Simulation summary

Gd2Os2Al (space group Cmmm) was studied in GGA-PBE, where its formation energy from the elements equals -0.20 eV atom⁻¹.
Ge2SiO6 (space group P42/mnm) was studied in r²SCAN, where its net magnetization equals 0.00 μB per atom.
Au3Cs4PH2 (space group Amm2) was studied in HSE, where its calculated electronic band gap equals 1.44 eV.
WZnLuLiO6 (space group R3) was studied in r²SCAN, where its net magnetization equals 0.00 μB per atom.
Within r²SCAN, KYbV2O7 (space group C2) is found to have a largest local moment of 0.94 μB.
Cs2TlAsI6 (space group Fm-3m) was studied in HSE, where its calculated minimum direct band gap equals 0.99 eV.
Within r²SCAN, Li3Mg4Al3O10 (space group C2/m) is found to have a formation energy from the elements of -2.96 eV atom⁻¹.
Within HSE, Bi3Pd3Y2Lu (space group I-4m2) is found to have a calculated electronic band gap of 0.11 eV.
Within r²SCAN, UO3 (space group Pm-3m) is found to have a calculated minimum direct band gap of 2.01 eV. Experimentally, UO3 (P21) has a band gap of 2.17 eV (experimental value quoted from Idriss).
Within r2SCAN+rVV10, BeNaAs (space group P4/nmm) is found to have a net magnetization of 0.00 μB per atom.
CsICl2 (space group R-3m) was studied in DD-r2SCANH with spin-orbit coupling, where its smallest vertical gap relative to the band gap Eg, both from DD-r2SCANH equals 0.23 eV.
Within HSE, Cs2Co2O5 (space group R-3m) is found to have an average volume per atom of 19.5 Å^3/atom.